DFT results

r²SCAN run on KS4SiY (#4) finished: density = 2.72 g/cc, energy relative to competing phases = -38 meV atom⁻¹, atomisation energy per atom = 4.71 eV per atom
r²SCAN run on lithium metaborate (#5) finished: net spin moment = 0.0 μ_B/atom
vdW-DF3-opt2 run on Cl4PSZr4 (#164) finished: density = 4.48 g/cc, energy relative to competing phases = 83 meV atom⁻¹, DOS at EF = 0.26 per eV per atom
r2SCAN+rVV10 run on AgCs2I5Pd (#123) finished: E_form = -0.9 eV per atom
r2SCAN+rVV10 run on BaMgAlI7 (P1) finished: E_form = -1.2 eV per atom
r²SCAN run on scheelite scandium orthovanadate (remark: without LO-TO splitting) finished: highest phonon wavenumber at q = 0 (without LO–TO splitting) = 839 1/cm [observed: highest zone-centre phonon 826.1 cm⁻¹ (powder, Raman)]
r²SCAN run on ScZrN2 (P4/mmm) finished: theoretical bandgap energy = 0.0 eV
r2SCAN+rVV10 run on rock-salt lead(II) telluride (#225) finished: shear modulus = 28 GPa, modulus of elasticity = 69 GPa [observed: shear modulus 22.6 GPa, Young's modulus 56 GPa (cubic, polycrystal, 293 K, isotropic average from single-crystal data)]
r²SCAN run on BiHNa4 (#36) finished: mean atomic volume = 24 Å³ per atom
r2SCAN+rVV10 run on ZnAl2Se4 (Fd-3m) finished: density = 4.92 g/cc, energy relative to competing phases = 25 meV atom⁻¹, atomisation energy per atom = 3.81 eV per atom [observed: density 4.84 g/cm³ (spinel, high-pressure phase, made at 4.5 GPa and 400 C, X-ray density)]
linear response in PBEsol, with spin-orbit coupling run on rock-salt tantalum monocarbide (#225) finished: λep including spin-orbit effects = 0.77
HSE run on Ca3O4Pb (#221) finished: theoretical minimum vertical gap between the valence and conduction bands = 1.59 eV, density = 5.42 g/cc